Simulation summary

Within DFT (r2SCAN), hexagonal CrFeAs in P6̄2m (remark: not the ground state) is found to have a theoretical E_gap of 0.0 eV. When it is measured, the band gap is 0 eV (metallic, no gap).
hetaerolite (zinc manganite) (under uniaxial strain of +2.4% in the [001] direction, other dimensions fixed) was studied in DFT (PBE) (remark: not the ground state), where its highest spin magnetic moment among all atomic sites equals 3.835 μB.
Within PET-OMAD-S (machine-learned potential), Al4C2TeSe in R3m is found to have a C44 of 20.32 GPa, a Poisson's ratio νH in the Hill approximation of 0.284, a longitudinal wave speed cL in a polycrystal of 5.542 km s⁻¹, a polycrystalline transverse sound velocity of 3.046 km s⁻¹ and a Debye temperature derived from elastic moduli of 387.2 K.
TaMoS4 in P-6m2 (+2.4% biaxial strain in the (0001) plane) was studied in PBE+D3(BJ), where its εzz (z normal to the (0001) plane) equals -0.524 %.
famatinite Cu3SbS4 in I-42m (+1.5% biaxial strain in the (001) plane) was studied in DFT (r2SCAN) (remark: doubtful), where its D(E) averaged from about 0.2 eV below to about 0.2 eV above EF equals 0.152 states/eV per atom.
InGaAlAs3 in Pmm2 was studied in DFT (LDA), where its energy per atom referenced to the Cm-ordered phase with 71% unlike pairs equals -0.348 meV atom⁻¹.
SnSiGe2 in Pm (-0.75% biaxial strain in the (100) plane) was studied in DFT (PBE), where its theoretical E_gap equals 0.0 eV.
Within PBE+D3(BJ), trigonal InVS₂Se₂ in P3m1 is found to have a net magnetic moment μ of 0.1 Bohr magnetons per atom.
B2 table salt was studied in HSE06@PBE, where its theoretical E_gap equals 5.2 eV. As measured, NaCl (Fm-3m) has a band gap of 9.0 eV.
monoclinic Ba₃Ru₂S₇ in C2/m (pressure: 1 GPa) was studied in DFT (PBEsol), where its theoretical E_gap equals 0.0 eV.
trigonal ZrTiVN₃ in P3m1 (+0.8% [11̄00] uniaxial strain) was studied in DFT (r2SCAN), where its average lateral strain equals -0.211 %.
Within DFT (PBE), AlBAs2 in Cm is found to have a mean first-shell distance ⟨R⟩ for the As site of 2.100 Å.
rock-salt PbSe in Fm-3m was studied in DFT (PBE), where its volume equals 30 A^3/atom. Experiment gives it a volume of 28.67 Å³/atom (298 K, diffraction).
orthorhombic PbSn in F222 (biaxial ε∥ = +0.5%, (100) plane) was studied in DFT (PBEsol), where its theoretical E_gap equals 0.0 eV.
A sheet of ZrSSe was studied in DFT (LDA), where its ΔEf equals -1.5 eV atom⁻¹.
Within PET-OMAD-S (machine-learned potential), wurtzite GaP in P63mc (-0.75% biaxial strain in the (0001) plane) is found to have a strain energy per atom of 1.297 meV atom⁻¹ and a mean in-plane stress σ∥ (positive = tensile) of -1.405 GPa.